DFT results

Within GGA-PBE, delafossite PdCoO2 (R-3m) (-1.2% uniaxial strain along [11-20]) is found to have a cell volume per atom of 10.5 A^3/atom.
TiYO₃ (P3m1, trigonal) (under an applied pressure of 5 GPa) was studied in PET-OMat-S (machine-learned potential), where its cell volume per atom equals 11.6 A^3/atom. Measurements on TiYO3 (Pnma) at ambient pressure find a volume of 11.47 Å³/atom (127 K, diffraction).
Within GGA-PBEsol, CuInSn₂O₆ (Pmm2, orthorhombic) (uniaxial strain ε = -1.2% along [001]) is found to have a longest Sn bond length in the first coordination shell of 2.103 angstrom and an average Poisson strain of 0.182 %.
Within r²SCAN, Ag2CuSn (P3m1) (at 4 GPa) is found to have a relative volume variation of -4.370 %.
LaBN₂ (P1̄, triclinic) (+3% isotropic strain within the (010) plane) was studied in HSE06@PBE, where its computed band-gap energy equals 3.29 eV.
anatase hafnium dioxide (I4₁/amd, tetragonal) was studied in MACE-MPA-0 (machine-learned potential), where its arithmetic mean of the Voigt and Reuss shear moduli equals 45.57 GPa, its E_Hill equals 125.2 GPa, its ΔE (vs. Pca21 phase) equals -19.95 meV atom⁻¹, its Poisson's ratio (Voigt–Reuss–Hill average) equals 0.373, its longitudinal wave velocity of the polycrystalline aggregate equals 5.252 km s⁻¹ and its shear sound speed (polycrystalline) equals 2.361 km s⁻¹. In the lab, HfO2 (P21/c) shows a shear modulus of 109.2 GPa (powder, sonic resonance at room temperature). In the lab, HfO2 (phase not stated) shows a Young's modulus of 220 GPa and a Poisson's ratio of 0.25 (bulk value).
Within SevenNet-0 (machine-learned potential), Hf2ZrSnO8 (Pmm2) is found to have an E_f of -2.98 eV/atom.
Within GGA-PBEsol, HgZnPI (Pmm2, orthorhombic) (-2% isotropic strain within the (001) plane) is found to have a longest Zn bond length in the first coordination shell of 2.302 angstrom and a perpendicular strain ε⊥ along the (001) normal of 2.148 %.